Simulation summary

r2SCAN+rVV10 gives 1T-ZrTe2 in P-3m1 a formation energy from the elements of -1.1 eV/atom. In experiments on ZrTe2 (P-3m1), the formation enthalpy is -294.1 kJ/mol (powder, 298.15 K, fluorine combustion calorimetry).
r2SCAN+rVV10 gives SrAuIn in Pnma a formation energy from the elements of -0.7 eV/atom.
r²SCAN predicts that a Hf₅Zr₂N₂(0 1 0) slab in C2/m has a surface energy γ of 1.7 J m⁻².
r²SCAN gives F at an interstitial site (Fᵢ) in Gd₂Si₂O₇ in P2₁/c a binding energy of an extra fluorine atom to the host lattice of 0.19 eV, a relaxation volume of one F interstitial of 13.2 Å3 and a net cell magnetic moment change ΔM for one added F atom of 1 Bohr magnetons.